DFT results

As measured, CuTi (P4/nmm) has a volume of 14.22 Å³/atom (diffraction). At the PET-MAD-S 1.6 (machine-learned potential) level, B11 CuTi shows a cell volume per atom of 14.1 Å^3/atom.

According to DFT (PBE), hexagonal Co6Ge2MgSi4 [P6/mmm] has a cell volume per atom of 12.3 Å^3/atom.

At the LAK level, MgZnSe2 [P3m1] shows a calculated Eg of 2.54 eV.

According to DFT (LDA), tetragonal Al2PtRh [P4/mmm] (external pressure of 12 GPa) has an average DOS within approximately ±0.2 eV of the Fermi level of 0.389 states/eV per atom.

At the PET-OMat-S (machine-learned potential) level, tetragonal barium ferroniobate [P4/mmm] (biaxial ε∥ = -1%, (110) plane) (remark: not the ground state) shows a cell volume per atom of 13.8 Å^3/atom.

Experimentally, unstrained Si (Fd-3m) has a volume of 20.02 Å³/atom (diffraction). According to DFT (PBEsol), hexagonal diamond elemental silicon [P63/mmc] (biaxial ε∥ = +1.2%, (0001) plane) has a cell volume per atom of 20.4 Å^3/atom.

At the DFT (PBEsol) level, orthorhombic Al4As2PSb [Amm2] shows a calculated Eg of 0.62 eV.

According to PET-MAD-S 1.6+D3(BJ) (machine-learned potential), tetragonal lead zirconate titanate 50/50 [P4mm] (biaxial ε∥ = -1%, (100) plane) has a cell volume per atom of 13.4 Å^3/atom.

According to rVV10, AlBCSe [P3m1] (remark: without LO-TO splitting) has a highest phonon wavenumber at q = 0 (without LO–TO splitting) of 956 cm-1.

At the r2SCAN+rVV10 level, Ta2VC3 [P-6] (on the lattice of Ta2VN3) shows an average DOS within approximately ±0.2 eV of the Fermi level of 0.526 states/eV per atom.

At the DFT (PBEsol) level, rhombohedral BiLaO3 [R3c] (uniaxial [0001] strain of +2%) shows a lattice constant a of 6.208 Å, a lattice parameter c of 15.12 Å, a calculated density of 7.815 g/cc, a mean nearest-neighbor separation of 2.296 Å, a d_min(La–first shell) of 2.369 Å and a longest La–neighbour distance in the first coordination sphere of 2.489 Å.

According to PET-OMAD-S (machine-learned potential), In7AlN8 [Pm] has a K0 of 138 GPa.

According to PW91, orthorhombic F4FeKNa [Amm2] (remark: doubtful: it includes the strain energy of another functional's geometry) has a ΔEf of -2.64 eV per atom.

At the PET-OMat-S+D3(BJ) (machine-learned potential) level, a 2D sheet of InSbSe3 shows a min. optical phonon freq. at Γ (imag. as negative) of 33.04 cm-1.

According to DFT (LDA), K2ReF4Cl2 [P4/mmm] has a spin polarization P close to the Fermi level of -10.74 % and a largest local magnetic moment (spin contribution) of 2.389 μB.

At the DFT (r2SCAN) level, orthorhombic GeO8SiZr2 [Pmmm] shows a harmonic mean of the directional hole effective masses of 2.446 m_0.